MgAl2HfO6 in R32 / vdW-DF-C09 / computed band gap 3.89 eV
SrIn$_2$P$_2$ in #194, +1.5% axial strain in the [0001] direction / MACE-MPA-0 (machine-learned potential) / volume 27.1 Å³/atom; vs observed: unstrained SrIn2P2 (P63/mmc): volume = 25.86 Å³/atom (90 K, diffraction)
Ti$_2$GeO$_6$ in #21, +1.2% axial strain in the [100] direction / PBEsol / lattice constant a 5.727 Å / lattice constant b 9.655 Å / lattice constant c 6.137 Å / density 2.587 g/cm³ / mean distance to the nearest neighbour 1.771 Å / shortest distance from Ge to its first shell of neighbours 1.743 Å
α-elemental iron, +2.25% axial strain in the [110] direction / LDA (remark: doubtful) / energy relative to the unstrained cell 4.737 meV/atom
TaWSSe$_3$ in #156, (11$\bar{2}$0) in-plane biaxial strain of -3.6% / rVV10 / strain normal to the (11-20) plane 1.919 %
rhombohedral titanium bismuth iron oxide (TiBiFe2O6) in R3, biaxially strained by +1% in the (0001) plane / PBEsol / net moment 0.01 μB/atom
InGa$_4$P$_5$ in #44, uniaxially strained by +4.5% along [100], zero transverse strain / GFN1-xTB (tight binding) / energy relative to the unstrained cell 16.63 meV/atom / uniaxial stress, positive in tension 4.937 GPa
HfTi$_2$NbSi$_4$ in #47 / PET-OMAD-S (machine-learned potential) / bulk modulus 139 GPa
zinc orthosilicate in #227, in the unit cell of Ni$_2$SiO$_4$ / PBEsol / mean distance to the nearest neighbour 1.766 Å / mean distance from the Zn site to its 6 nearest neighbours 2.057 Å
Na$_6$SnWO$_8$ in #3, (001) in-plane biaxial strain of +2.4% / PET-MAD-S 1.6 (machine-learned potential) / energy relative to the unstrained cell 7.725 meV/atom / mean in-plane stress, positive in tension 4.054 GPa
MgZnO$_2$ in #156, (11$\bar{2}$0) in-plane biaxial strain of +3% / revPBE+D3(BJ) / computed band gap 1.68 eV; vs observed: Mg0.5Zn0.5O (alloy): band gap = 4.5 eV (film, metastable solid solution)
IF3 in Cmc21, +1.5% shear strain between [001] and [010] / LDA / mean electron mass 3.01 m_e
GaAsP2Te6 in R3 / rVV10 (remark: doubtful) / mean distance from the Te site to its first shell of neighbours 2.548 Å
WMoC in Pnc2, +3% uniaxial strain along [100] / r²SCAN / volume 12.6 Å³/atom
HfZrTi2O8 in C2/m, -1% biaxial strain in the (100) plane / LAK / mean electron mass 0.97 m_e
C14 HfAl$_2$, (0001) in-plane biaxial strain of +2% / SCAN (remark: doubtful: the average over energy may be far from the value at the Fermi level itself, and can even change the other way) / density of states within about 0.4 eV of the Fermi level 0.358 states/eV per atom
Ta$_2$NbMoCo$_8$ in #156, -1.6% axial strain in the [0001] direction / PBEsol / net moment 0.43 μB/atom
molybdenum(IV) selenide, atomically thin sheet, under an in-plane biaxial strain of +1.5% / PBE / mean distance to the nearest neighbour 2.554 Å / height between the outermost atoms 3.308 Å / shortest distance from Mo to its first shell of neighbours 2.554 Å / longest distance from Mo to its first shell of neighbours 2.554 Å
β-quartz germanium oxide in #180 / MACE-MPA-0 (machine-learned potential) / volume 16.8 Å³/atom; vs observed: GeO2 (P42/mnm): volume = 9.22 Å³/atom (diffraction)
MoWS$_4$ in #12, (100)-plane biaxial strain: +1%, cell clamped out of plane / MACE-MPA-0+D3(BJ) (machine-learned potential) / energy relative to the unstrained cell 3.780 meV/atom / mean in-plane stress, positive in tension 3.284 GPa
InAl$_2$As$_3$ in #156, +2.4% axial strain in the [0001] direction / GW (G₀W₀@PBE) / computed smallest direct gap 1.093 eV
CdZn$_4$S$_5$ in #160 / PET-OMAD-S (machine-learned potential) / shear modulus (Hill average) 29.08 GPa / Young's modulus (Hill average) 76.79 GPa / elastic constant C11 110.1 GPa / elastic constant C12 53.63 GPa / elastic constant C13 44.22 GPa / elastic constant C33 137.7 GPa
AlB2N2P in P-6m2, at 1 GPa / PBE0 / computed band gap 0.91 eV
Cu5Co3 in P-6m2, at 4 GPa / PBE / lattice constant a 4.009 Å / lattice constant c 7.047 Å / density 8.372 g/cm³ / mean distance to the nearest neighbour 2.302 Å / shortest distance from Co to its first shell of neighbours 2.246 Å / longest distance from Co to its first shell of neighbours 2.612 Å
Li$_3$Ag in #139 / PBEsol (remark: doubtful) / mean Fermi velocity 7.651 10⁵ m/s
Ba2CaMoO6 in Fm-3m, +3% biaxial strain in the (001) plane, other dimensions held / PET-OMat-S (machine-learned potential) / energy relative to the unstrained cell 20.30 meV/atom / mean in-plane stress, positive in tension 6.548 GPa
Sb$_2$STe$_2$, atomically thin sheet, under an in-plane biaxial strain of +1.5% / PBE+D3 / energy relative to the unstrained cell 3.592 meV/atom / mean in-plane stress, positive in tension 1.232 N/m
magnesium titanium trioxide in #221 / PBEsol / volume 11.0 Å³/atom; vs observed: MgTiO3 (R-3): volume = 10.26 Å³/atom (diffraction)
Heusler Ni2MnGe in Fm-3m / PBEsol / computed band gap 0.00 eV
RuCo$_2$NiSi$_8$ in #12 / PET-OMat-S (machine-learned potential) / bulk modulus 155 GPa
HfReS$_2$Te$_2$ in #44, (001) in-plane biaxial strain of -2% / PBE / longest distance from Hf to its first shell of neighbours 2.463 Å / strain normal to the (001) plane 2.001 %
In8P3As5 in Pm, Pm order with 50% unlike pairs / MACE-MPA-0 (machine-learned potential) / volume 28.4 Å³/atom